Calculated properties

ZrTi2NiSi4 (space group Pm) by DFT (LDA) => calculated bandgap 0.00 eV
TaS2, 2D sheet by DFT-PBEsol => calculated bandgap 0.00 eV
ordered AcSc2O4I0.5Br0.5 (space group I4/mmm) by hybrid DFT (HSE06) => calculated bandgap 3.10 eV
Ag3AsO4 (space group R3c), uniaxial [11-20] strain of -0.5% by GW (G0W0@HSE06) => calculated bandgap 1.79 eV; vs measured: unstrained Ag3AsO4 (P-43n): band gap 1.55 eV (powder, diffuse reflectance)
BePb3Te3S (space group R3m), fixed BeHg3Te3S cell by hybrid DFT (HSE06) => calculated bandgap 0.00 eV
NbSnPtSe6 (space group R3) by optB88-vdW => calculated bandgap 0.00 eV
VTaMnGe (space group F-43m) by SOGGA => calculated bandgap 0.00 eV
MgIrF6 (space group R-3) by hybrid DFT (HSE06) => calculated bandgap 2.07 eV
Ti9Mn3CN2 (space group P-3m1) by hybrid DFT (HSE06) => calculated bandgap 0.00 eV
In2GaAs3 (space group I4/mmm) by r2SCAN+rVV10 => calculated bandgap 0.00 eV
Mg2Hg3Zn2S7 (space group R3m) by DFT (r2SCAN) => calculated bandgap 0.86 eV
Ag2POF5 (space group Imm2), fixed Ag2AsOF5 cell by hybrid DFT (HSE06) => calculated bandgap 3.72 eV
Li4Ba2SrCaP4 (space group C2/m), +1.5% uniaxial strain along [100] by N12-SX => calculated bandgap 1.58 eV
Sc6AsP2Sb3 (space group C2/m), (010)-plane biaxial strain: -0.5% by hybrid DFT (HSE06) => calculated bandgap 0.00 eV
C4H6N2Se3 (space group P21/c), on the lattice of C4H6N2S3 by HSE12 => calculated bandgap 3.43 eV
LiSc4Ir2 (space group R-3m) by HSE03 => calculated bandgap 0.00 eV